formula	space group	system	theory	remark	result	expt.
LaLuAg2O6	R32, rhombohedral	-	r2SCAN	-	D_calc 8.041 g/cm3; ⟨d_NN⟩ 2.136 Å; a-axis lattice constant 5.797 Å; c lattice constant 13.32 Å; mean Ag-site bond distance (CN = 6) 2.108 Å	-
BaCu3O4	Cmmm	+1.5% uniaxial strain along [001]	PBEsol+DMFT	-	maximum PM-phase persistent d-shell moment 0.456 μ_B; highest instantaneous on-site magnetic moment of the d electrons 0.910 μ_B; quasiparticle mass renormalisation 3.131	-
InAl5N6	P3m1, trigonal	biaxially strained by -2% in the (0001) plane	GLLB-SC	-	computed E_g (direct) 2.421 eV	-
ordered TiCl1.5Br1.5	Amm2, orthorhombic	-	HSE06+D3(BJ)	doubtful: it includes the strain energy of another functional's geometry	formation enthalpy -1.70 eV/atom	-
Cs2InH5	P4/mmm, tetragonal	-1% uniaxial deformation along [110]	r2SCAN	-	average volume per atom 22.1 A^3/atom	-
SiCl4	I-43m	at 0.5 GPa	r2SCAN+D4	-	average electron effective mass 0.80 m_e	-
HfZr2TiTe8	P2/m	at 4 GPa	LDA	-	density of states within about 0.4 eV of the Fermi energy 0.399 states/eV per atom	-
Mo3V2	P4/mmm, tetragonal	-	SevenNet-l3i5 (machine-learned potential)	-	formation enthalpy -0.11 eV/atom	-
KSnBi	P63mc, hexagonal	-	PET-MAD-S 1.6 (machine-learned potential)	-	average volume per atom 38.5 A^3/atom	-
Cd4GeSiO8	P2/m	+2.4% biaxial strain in the (010) plane, other dimensions held	evGW0@r2SCAN	-	computed energy gap 1.73 eV	-
K2GeCl6	I4/m, tetragonal	-	PBEsol	doubtful	harmonic mean of the directional hole effective masses 1.907 m_e	-
In7N2PAs4	Imm2, orthorhombic	pressure: 3 GPa	PET-OMAD-S+D3(BJ) (machine-learned potential)	-	average volume per atom 22.1 A^3/atom	-
CdMg2S2Se	R3m	-	PBEsol	-	average volume per atom 24.4 A^3/atom	-
BiSnPS6	R3, rhombohedral	-	r2SCAN	-	a-axis lattice constant 6.277 Å; c lattice constant 17.85 Å; D_calc 4.508 g/cm3; ⟨d_NN⟩ 2.358 Å	-
Pb5Ge4Si7	Pm, monoclinic	keeping the Sn5Ge4Si7 lattice	HSE06	-	computed energy gap 0.00 eV	-
Fe4Co3	I4/mmm, tetragonal	-	SevenNet-0 (machine-learned potential)	-	C11 102.5 GPa; C12 113.3 GPa; C13 88.65 GPa; C33 123.1 GPa; C44 65.37 GPa	-
Mo6MnFeAl4C4	Cm	-	PBEsol	-	smallest first-neighbour distance of manganese 1.933 Å; longest Mn bond length in the first coordination shell 1.935 Å	-
Mg4IrAuIn2	P-6m2, hexagonal	-	LDA	-	density of states within about 0.2 eV of the Fermi energy 0.357 states/eV per atom	-
Pb3Be3S2Se4	Cm, monoclinic	+1.5% uniaxial deformation along [010]	HSE06	-	computed energy gap 1.65 eV	-
Co5NiAl6	Cmmm	-	PET-OMat-S (machine-learned potential)	-	average volume per atom 11.7 A^3/atom	-
ScBN2	P3m1, trigonal	keeping the AlBN2 lattice	LAK	-	density of states within about 0.4 eV of the Fermi energy 0.687 states/eV per atom	-
Mg2ZrTiO6	R3, rhombohedral	biaxially strained by -1.2% in the (11-20) plane	r2SCAN	-	a-axis lattice constant 5.140 Å; c lattice constant 27.66 Å; D_calc 4.421 g/cm3; ⟨d_NN⟩ 1.960 Å; smallest first-neighbour distance of oxygen 1.868 Å; longest O bond length in the first coordination shell 2.220 Å	-
Li2HgSiSSe3	Cm, monoclinic	-	r2SCAN	-	average electron effective mass 0.21 m_e	-
C7H12Cl6N6O6	C2, monoclinic	pressure: 3 GPa	r2SCAN+D4	-	average volume per atom 10.3 A^3/atom	C7H12Cl6N6O6 (C2) at ambient pressure: volume 12.30 Å³/atom (295 K, diffraction)
C6H2Cl2O4	P21/c, monoclinic	-	LDA	-	computed E_g (direct) 0.851 eV	-
C4H5N3O2	P1, triclinic	pressure: 3 GPa	HSE06+D3	-	average volume per atom 8.3 A^3/atom	C4H5N3O2 (P1) at ambient pressure: volume 9.69 Å³/atom (105 K, diffraction)
wurtzite-derived Zn2PN3	-	biaxially strained by -1% in the (001) plane	HSE06	-	a-axis lattice constant 9.268 Å; lattice parameter b 5.409 Å; c lattice constant 4.950 Å; D_calc 5.454 g/cm3; ⟨d_NN⟩ 1.746 Å; smallest first-neighbour distance of nitrogen 1.601 Å	Zn2PN3 (Cmc21): a = 9.378, b = 5.477, c = 4.924 Å (powder X-ray diffraction, on the paper's own axes)
GeCSn6	Cmm2, orthorhombic	-	AM05	doubtful	density of states within about 0.2 eV of the Fermi energy 0.253 states/eV per atom	-
ordered Cr4In0.5Ga0.5	P4/m, tetragonal	shear strain of +3% between the [110] and [001] directions	MS-B86bl	-	magnetic moment per atom 0.00 μB/atom	-
SiO2 (silicon(IV) oxide)	I41/amd, tetragonal	-0.5% uniaxial deformation along [100]	r2SCAN	-	c lattice constant 42.09 Å; D_calc 1.672 g/cm3; ⟨d_NN⟩ 1.610 Å; smallest first-neighbour distance of oxygen 1.602 Å; longest O bond length in the first coordination shell 1.623 Å; average transverse strain 0.148 %	unstrained SiO2 (amorphous, fused quartz glass): density 2.2 g/cm³ (293 K)
SrY2H8	P4/mmm, tetragonal	-	PBEsol	without LO-TO splitting	highest Γ-point phonon frequency 1310 cm^-1	-
ordered Mg0.5Cd0.5Te	Amm2, orthorhombic	uniaxial strain ∥ [010]: +3%, transverse dimensions constant	revM11	-	computed energy gap 6.17 eV	-